Simulation summary

NdSbTe (space group No. 129) by r2SCAN → density of states within about 0.2 eV of the Fermi level 0.250 states/eV per atom, spin polarisation near the Fermi level 62.92 %, largest spin moment on one atom 2.781 μB; vs experimental value: ordered moment 1.7 μB (for Nd, 1.8 K, neutron powder diffraction)